First-principles data

compound; space group; case; method; remark; ionization energy [eV]; experimental value
rhombohedral molybdenum disulphide; -; nanosheet, 3 layers thick; DFT (LDA); doubtful; 5.38; MoS2 (2H monolayer, P63/mmc): ionisation energy = 6.02 eV (monolayer, UPS)
MoWS4; -; nanosheet; revPBE; -; 5.63; -
Ge4SSeTe2; Pm; nanosheet, 2 layers thick; HSE06@PBE; doubtful; 4.38; -
tetragonal scheelite BiVO4; I41/a; (001) surface, 5.8 Å film; DFT-PBEsol; -; 7.28; -
wurtzite indium(III) antimonide; P63mc; (11-20) surface plane, d_slab = 6.9 Å; DFT-PBEsol; -; 4.96; InSb (F-43m): ionisation energy = 4.77 eV (photothreshold)
orthorhombic germanium monoselenide; -; nanosheet, 3 layers thick; HSE06@PBE; -; 4.82; GeSe (orthorhombic (GeS-type, Pnma)): ionisation energy = 5.47 eV (photoemission)
ZnTiO2Cl2; -; nanosheet; DFT-PBEsol; doubtful; 7.50; -
Pb2SeTe; R-3m; (11-20) surface plane, d_slab = 8.8 Å; DFT-PBE; -; 4.64; -
AuAlTe2; P3m1; (11-20) surface plane, d_slab = 8.8 Å; BLYP; -; 4.96; -
Mg2CdZnO4; P3m1; (11-20) surface plane, d_slab = 4.9 Å; DFT (LDA); -; 5.93; -
HfO2; P42/nmc; (101) surface, 11.7 Å film; HSE06@PBE; -; 7.98; -
MgC2; I4/mmm; (001) surface, 16.9 Å film; DFT-PBEsol; doubtful: the cells may differ in a second way, such as a distortion that only some of them made, so their differences needn't come from the stated change; 6.57; -
Zn2SO; Cm; (010) surface plane, d_slab = 5.2 Å; DFT-PBE; -; 6.17; -
boron subphosphide (B6P); R-3m; (0001) surface plane, d_slab = 7.9 Å; r2SCAN+D3(BJ); -; 5.73; -
Ga6Te3Se2S; -; nanosheet; DFT-PBEsol; doubtful; 4.99; -
germanium monotelluride (GeTe); -; (11-20)-oriented slab, roughly 8 Å in thickness, outermost Ge sites occupied by Sn; DFT-HSE06; doubtful: the step to a band edge, which was taken from another method's bands, may not hold here; 4.30; -